Computed values

According to DFT (PBEsol), ZnNiN in #123 has a volume per atom of 10.8 A^3/atom.

At the r2SCAN+SOC level, Zr3Nb3Ir2 in #25 (remark: doubtful: it includes the strain energy of another functional's geometry) shows an enthalpy of formation of -0.48 eV atom⁻¹.

At the HSE06 hybrid DFT level, KScS2 in P63/mmc shows a volume per atom of 23.0 A^3/atom. In experiments on KScS2 (R-3m), the volume is 22.76 Å³/atom (292 K, diffraction).

According to r2SCAN+SOC, InSbSe3 in P3m1 (remark: doubtful: it includes the strain energy of another functional's geometry) has an enthalpy of formation of -0.46 eV atom⁻¹.

At the HSE06 hybrid DFT level, GeC in P3m1 shows a volume per atom of 11.9 A^3/atom.

At the r2SCAN meta-GGA level, ReRuFeAl in #216 (remark: doubtful) shows a bulk modulus B of 233 GPa.

At the r2SCAN meta-GGA level, TlRuCrO6 in #149 shows a ρ_calc of 7.145 g/cm³, an average nearest-neighbor distance ⟨d_NN⟩ of 1.960 Å, a cell length a of 5.086 Å, a cell parameter along the c axis of 4.704 Å and an average distance from the Ru site to its 6 nearest neighbors of 1.933 Å.

According to DD-r2SCANH, Ca2HgC3N6 in #12 (with the lattice vectors of Cd2HgC3N6) has a theoretical band gap E_g of 3.68 eV.

At the DFT-LDA level, COS in R3m (-1% biaxial strain in the (10-10) plane) (remark: doubtful) shows a m_h* (harmonic average over directions) of 3.055 m_e.

According to vdW-DF-C09, Cd3SeTe2 in P-3m1 has an enthalpy of formation of -0.33 eV atom⁻¹.

At the DFT-LDA level, Sr3TiFe2O9 in #123 shows a density of states N(E) averaged over approximately E_F ± 0.4 eV of 0.211 states/eV per atom, a spin polarisation near the Fermi level of -27.03 % and a max. atomic spin moment m_s of 2.733 Bohr magnetons.

At the HSE06 hybrid DFT level, SrAu5Zn in I-4m2 shows a theoretical band gap E_g of 0.00 eV.

According to MS-PBEl, δ′-dititanium nitride in #141 has an enthalpy of formation of -1.27 eV atom⁻¹. In experiments on Ti2N (P42/mnm), the formation enthalpy is -397.4 kJ/mol (handbook value quoted as experimental).

At the N12 level, Na2SnBrI3 in #107 (pressurized to 6 GPa) (remark: doubtful: the k-mesh, or the interpolation on it, may be too coarse) shows a m_e* of 0.17 m_e.

According to LAK, Mg4Pt2GaGe in P-6m2 (remark: doubtful: it includes the strain energy of another functional's geometry) has an enthalpy of formation of -0.66 eV atom⁻¹.

At the optB88-vdW level, AgCoI4 in #5 shows a max. atomic spin moment m_s of 2.251 Bohr magnetons.